ZrSeS (P3m1) | r2SCAN+D4 | a 3.738 Å | unit-cell parameter c 6.108 Å
zinc-blende gallium antimonide | rVV10 | longitudinal sound velocity 3.91 km/s | shear wave velocity 2.28 km/s | Debye temperature TD 239 K; vs expt.: longitudinal speed of sound = 4.26 km/s (298 K), transverse speed of sound = 2.52 km/s, Debye temperature = 270 K (zincblende, 80 K, calorimetric, specific heat)
half-Heusler HfCoSb (F-43m) | r2SCAN+D3 | average volume per atom 18.0 A^3/atom
Mn3Al2Si3O12 (Ia-3d) | r2SCAN+rVV10 | average volume per atom 9.7 A^3/atom; vs expt.: volume = 9.79 Å³/atom (261 K, diffraction)
TaCl4 (C2/m) | SCAN | calculated Eg (direct) 1.39 eV
3C-silicon carbide, using the r²SCAN-relaxed structure | PBEsol (remark: on the structure from r²SCAN, of the electrons alone, at long wavelengths) | real part of the refractive index 2.66 | birefringence Δn 0.000; vs expt.: refractive index = 2.63 (3C (β), at 671 nm, approximate); SiC (phase not stated): size of the birefringence = 0.043 (single crystal, at 589 nm)
scheelite-type calcium molybdate (I4₁/a), using the r²SCAN-relaxed structure | an optimally tuned hybrid with spin-orbit coupling | calculated energy band gap 5.61 eV; vs expt.: band gap = 3.79 eV (tetragonal scheelite, powder, UV-vis diffuse reflectance)
Pb₂V₂O₅(SeO₃)₂ (P1̄), using the r²SCAN-relaxed structure | DD-r2SCANH with spin-orbit coupling | calculated Eg (direct) 4.26 eV
Tl₂TeI₆ (P2₁/c) | PBE | ΔEf -0.39 eV atom⁻¹
Mn₃B₄ (Immm) | HSE06+D3 | average volume per atom 8.1 A^3/atom; vs expt.: volume = 8.24 Å³/atom (diffraction)
Fe₂Mo₃O₈ (P6₃mc) | vdW-DF3-opt2 | m_spin(Fe) 3.26 μB | m_spin(Mo) 0.06 μB; vs expt.: ordered moment = 4.61 μB (hexagonal polar, for Fe, 1.7 K, neutron powder diffraction)
ZrO2 (P42/nmc) | r2SCAN0 | calculated Eg (direct) 7.02 eV; vs expt.: ZrO2 (tetragonal, P42/nmc): smallest direct gap = 5.87 eV (film, nanostructure, 5 nm layers in Al2O3 nanolaminate, Al2O3 absorption subtracted, optical transmission and reflection)
Be2(BO3)(OH) (Pbca) | r2SCANh | calculated energy band gap 7.47 eV
Laves phase CsBi₂ | r2SCAN0 | ΔEf -0.30 eV atom⁻¹
LiCrGe₂O₆ pyroxene | PBE | a 9.673 Å | unit-cell edge length b 8.808 Å | unit-cell parameter c 5.402 Å | β 102.95 °; vs expt.: a = 9.792, b = 8.715, c = 5.335 Å (monoclinic pyroxene, low-temperature, 2 K, neutron powder diffraction, on the paper's own axes)
rock-salt zirconium nitride | B3LYP | isotropic shear modulus 150 GPa | polycrystalline elastic modulus E 377 GPa | Poisson's ratio (polycrystalline average) 0.254 | single-crystal elastic constant C11 524 GPa | single-crystal elastic constant C12 122 GPa | single-crystal elastic constant C13 122 GPa; vs expt.: shear modulus = 159 GPa (NaCl type), Young's modulus = 510 GPa (fcc), Poisson's ratio = 0.25, C11 = 471 GPa (rock salt), C12 = 88 GPa (295 K, neutron scattering)
M'-yttrium tantalate (P2/c) | BLYP | calculated Eg (direct) 4.38 eV; vs expt.: YTaO4 (C2/c): optical gap = 5.0 eV (single crystal, absorption edge from Tauc plots of polarized transmittance)
rubidium tetrachloroaurate (C2/c), structure relaxed with r2SCAN+rVV10 | evGW0 | calculated Eg (direct) 4.79 eV
rock-salt holmium nitride | PBE | ΔEf -1.72 eV atom⁻¹; vs expt.: formation enthalpy = -356 kJ/mol (rock salt)
bismuth oxyselenide (I4/mmm) | r2SCAN0 | calculated Eg (direct) 3.14 eV
α-MnS (Fm-3m) | HSE06 (remark: in its own antiferromagnetic order) | magnetization M 0.00 μB/atom
GdRh2Si2 (I4/mmm) | optB86b-vdW | a 4.051 Å | unit-cell parameter c 10.010 Å; vs expt.: a = 4.042, c = 9.986 Å (ThCr2Si2-type tetragonal, powder X-ray diffraction)
thenardite-type cadmium orthosilicate | r2SCAN+D4 | incompressibility 133 GPa; vs expt.: bulk modulus = 119.5 GPa (thenardite structure, high-pressure structure refinement)
neighborite (sodium magnesium fluoride) | r2SCAN | incompressibility 78 GPa; vs expt.: bulk modulus = 81 GPa (orthorhombic perovskite, powder, XRD equation of state)
stannite-type copper zinc germanium selenide | r2SCAN | ΔEf -0.43 eV atom⁻¹
CaC2-type strontium carbide | B3LYP | calculated Eg (direct) 4.40 eV
tetragonal CsPb2Br5 (I4/mcm), on the r2SCAN+rVV10 structure | G0W0@r2SCAN | calculated energy band gap 4.81 eV; vs expt.: optical gap = 3.54 eV (tetragonal layered, powder, solid-state electronic absorption)
alpha-bismuth tantalate | revPBE+D3 | a 5.688 Å | unit-cell edge length b 11.783 Å | unit-cell parameter c 4.987 Å; vs expt.: a = 5.638, b = 11.773, c = 4.961 Å (diffraction, on the paper's own axes)
zirconium tungstate (P2₁3) | r2SCAN+D4 | a 9.193 Å; vs expt.: a = 9.155 Å (302 K, diffraction)
potassium lead chloride (P2₁/c) | RPBE | single-crystal elastic constant C33 19.9 GPa | single-crystal elastic constant C44 4.3 GPa | single-crystal elastic constant C66 4.5 GPa
barium orthovanadate (R3̄m) | HSE06 (remark: without LO-TO splitting) | highest Γ-point phonon frequency 899 1/cm
BaNd2Ti3O10 (P21/m) | RPBE | a 7.833 Å | unit-cell edge length b 7.720 Å | unit-cell parameter c 14.721 Å | β 97.52 °